Simulation summary

At the PBEsol level, tetragonal LiK2OCl [P4/mmm, no. 123] shows a C33 of 85.92 GPa, a C44 of 13.60 GPa, a ν (Hill average) of 0.242, a longitudinal sound velocity vl (polycrystalline) of 5.079 km/s, a polycrystalline transverse sound velocity of 2.962 km/s and a Debye temperature from elastic constants of 355.3 K. At the LDA level, rhombohedral Ni2PdGe4 [R-3m, no. 166] shows a volume of 14.8 Å³ per atom. According to OFR2, MgGa5 [P-62m] has a formation energy per atom of 0.05 eV atom⁻¹. At the M06-2X level, monoclinic HgBeS2 [Cm, no. 8] shows a theoretical energy band gap of 4.62 eV. At the PET-OMAD-S (machine-learned potential) level, TiPdSi [P-6m2] shows a volume of 14.4 Å³ per atom. At the AM05 level, Ba4Pb2BiAsSb2 [Pm] (on the lattice of Ba4Hg2BiAsSb2) shows a theoretical energy band gap of 0.00 eV. According to optB86b-vdW, orthorhombic Mg2SrSe3 [Immm, no. 71] has a theoretical energy band gap of 1.85 eV. When Pt2Mo (Immm) is measured, a = 2.765, b = 3.938, c = 8.296 Å (diffraction, on the paper's own axes). According to r²SCAN, orthorhombic Pt2Mo [Immm, no. 71] (-2% [010] uniaxial strain) has an a of 2.784 Å, a b of 3.876 Å, a cell parameter along the c axis of 8.360 Å, a density ρ of 17.89 g/cm³, a mean nearest-neighbor separation of 2.732 Å and a minimum first-shell coordination distance d_min of Mo of 2.748 Å. At the HSE06 level, rhombohedral YLiSSe [R3m, no. 160] shows a theoretical lowest direct band-gap energy E_dir of 3.787 eV. At the GW (G0W0 from r2SCAN) level, tetragonal Al2MgSe4 [I-42m, no. 121] (biaxially strained by +3% in the (001) plane, cell otherwise fixed) shows a theoretical lowest direct band-gap energy E_dir of 3.594 eV. At the HSE06 level, GaAl3P3N [Amm2] shows a formation energy per atom of -0.58 eV atom⁻¹. According to r²SCAN, tetragonal Ta2ZrNbSi2 [I4mm, no. 107] (remark: without LO-TO splitting) has a highest Γ-point phonon frequency of 397 cm^-1. According to PBEsol, tetragonal ordered Mg0.5Cd0.5 [P4/mmm, no. 123] (in the PdCd lattice) has a room-temperature resistivity of 3.2 micro-ohm cm. According to LDA, trigonal Cu3NaS2 [P-3m1, no. 164] (remark: doubtful: it relaxed to a cell whose proportions differ from the given one's by over 8%) has a formation energy per atom of -0.35 eV atom⁻¹. Measurements on Co0.5Ni0.5 (alloy, Fm-3m) find a saturation moment per atom of 1.14 μB. At the PBEsol level, orthorhombic CoNi [Fddd, no. 70] (remark: doubtful: it relaxed to a cell whose proportions differ from the given one's by over 8%) shows a total magnetic moment per atom of 1.15 μB/atom. At the HSE03 level, tetragonal Ni5Co [P4/mmm, no. 123] (+1.6% [110] uniaxial strain) (remark: doubtful: the cell isn't fully relaxed) shows a theoretical energy band gap of 0.00 eV. At the LDA level, orthorhombic Al2InAs3 [Imm2, no. 44] (external pressure of 1 GPa) shows a volume of 23.7 Å³ per atom. According to PBEsol, half-Heusler MgNaP has a volume of 21.0 Å³ per atom. At the PBEsol level, rhombohedral ordered Sc0.25In0.25Al0.5N [R3m, no. 160] (ε_biax = +0.5% in the (0001) plane) shows an energy difference ΔE with respect to the unstrained lattice of 0.733 meV per atom and a mean in-plane stress (negative in compression) of 2.608 GPa. At the M06-SX level, orthorhombic ordered Si0.5Ge0.5 [Fmmm, no. 69] (external pressure of 3 GPa) shows a volume of 21.4 Å³ per atom. At the r2SCAN-L level, rhombohedral TlCs3F4 [R3m, no. 160] shows a volume of 26.1 Å³ per atom. According to TM, orthorhombic MoHfGe [Pnma, no. 62] has a near-Fermi-level density of states (DOS, window half-width ≈ 0.4 eV) of 0.452 states/eV per atom. At the PBEsol level, L12 AgPt3 [Pm-3m, no. 221] (+1.6% [001] uniaxial strain) shows a frequency of the lowest Γ-point optical mode (negative values denote imaginary frequencies) of 120.0 cm^-1. Experiment gives MgSe (zincblende, F-43m) a band gap of 4.0 eV. At the HSE06 level, B1 magnesium selenide shows a theoretical lowest direct band-gap energy E_dir of 3.569 eV.